Computed values

HSE predicts that rhombohedral In2 Se6 Zn3 in R3 has a calculated widest gap near the Fermi level of 1.880 eV and a calculated gap between filled and empty levels of 1.880 eV. LDA predicts that fluorite CaF2 has a calculated widest gap near the Fermi level of 6.970 eV and a calculated gap between filled and empty levels of 6.970 eV. Experimentally, it has a band gap of 11.8 eV. HSE predicts that the neutral point defect V_Zn in tetragonal Cd2 Mg2 Te5 Zn1 in I-4m2 (calculated in a cell of 50 atoms) has a calculated widest gap near the Fermi level of 1.865 eV, a calculated gap between filled and empty levels of 0.000 eV and a largest spin moment on one atom of 0.210 μB. DSH gives the point defect Sc_Cu in orthorhombic C2 Cu1 N3 in Cmcm (on 1 of 6 sublattice sites) a calculated widest gap near the Fermi level of 2.741 eV. optB86b-vdW predicts that a neutral As interstitial in Sr8AuAs5 in I-4 (28-atom cell) has a calculated widest gap near the Fermi level of 0.969 eV and a calculated gap between filled and empty levels of 0.000 eV. HSE gives the neutral point defect V_Au in orthorhombic Au1 K1 P1 Rb1 in Amm2 (calculated in a cell of 32 atoms) a calculated widest gap near the Fermi level of 0.847 eV, a calculated gap between filled and empty levels of 0.191 eV, a net spin moment of the cell of 1 μB and a largest spin moment on one atom of 0.292 μB. HSE gives the point defect Br_S (site 3 of 5) in monoclinic Pb3 S5 Zn2 in Cm (on 1 of 15 sublattice sites) a calculated widest gap near the Fermi level of 1.080 eV and a calculated gap between filled and empty levels of 0.000 eV. evGW@r2SCAN gives the neutral point defect N_i in cubic B3 Ba4 N6 Na1 in Im-3m (calculated in a cell of 28 atoms) (remark: doubtful) a calculated widest gap near the Fermi level of 2.606 eV. HSE gives the neutral point defect Sn_Ti in orthorhombic Ba3 O9 Sn1 Ti2 in Cmm2 (calculated in a cell of 30 atoms) a calculated widest gap near the Fermi level of 4.439 eV and a calculated gap between filled and empty levels of 4.439 eV. LDA predicts that the neutral point defect Se_S (site 2 of 2) in trigonal S1 Se3 W2 in P3m1 (calculated in a cell of 48 atoms) has a calculated widest gap near the Fermi level of 0.788 eV and a calculated gap between filled and empty levels of 0.788 eV. HSE gives the point defect Zn_In in chalcopyrite AgInS2 (on 1 of 8 sublattice sites) a calculated widest gap near the Fermi level of 1.529 eV and a calculated gap between filled and empty levels of 0.000 eV. When undoped AgInS2 (chalcopyrite, I-42d) is measured, the band gap is 1.91 eV (300 K, direct, photoconductivity). r²SCAN gives rhombohedral Al6 In1 Sb7 in R3m a calculated widest gap near the Fermi level of 1.172 eV and a calculated gap between filled and empty levels of 1.172 eV. GGA-PBEsol predicts that the point defect Ca_Ag in stannite-type Ag2ZnSnS4 (on 1 of 8 sublattice sites) (remark: doubtful) has a calculated widest gap near the Fermi level of 0.201 eV. GGA-PBEsol predicts that a K dopant on a Rb site in Cs3RbBr4 in I4/mmm (1 out of 5) has a calculated widest gap near the Fermi level of 4.255 eV and a calculated gap between filled and empty levels of 4.255 eV. CAM-B3LYP predicts that the point defect Zn_Mg (next to 3 Se and 1 Te) in monoclinic Cd4 Mg2 Se3 Te3 in Cm (on 1 of 6 sublattice sites) has a calculated widest gap near the Fermi level of 3.772 eV and a calculated gap between filled and empty levels of 3.772 eV. r2SCAN+rVV10 predicts that rhombohedral P2 Sb12 Se14 Te7 in R3 (well-separated dopants) has a calculated widest gap near the Fermi level of 0.496 eV and a calculated gap between filled and empty levels of 0.496 eV.